Simulation summary

Within PBE+D3, monoclinic BaTe4O9 [C2/c, No. 15] is found to have a cell volume per atom of 16.9 A^3/atom. When it is measured, the volume is 16.88 Å³/atom (293 K, diffraction).
cubic La3Se4 [I-43d, No. 220] was studied in BEEF-vdW, where its cell volume per atom equals 27.5 A^3/atom. When La3Se4 (I-43d) is measured, the volume is 26.45 Å³/atom (diffraction).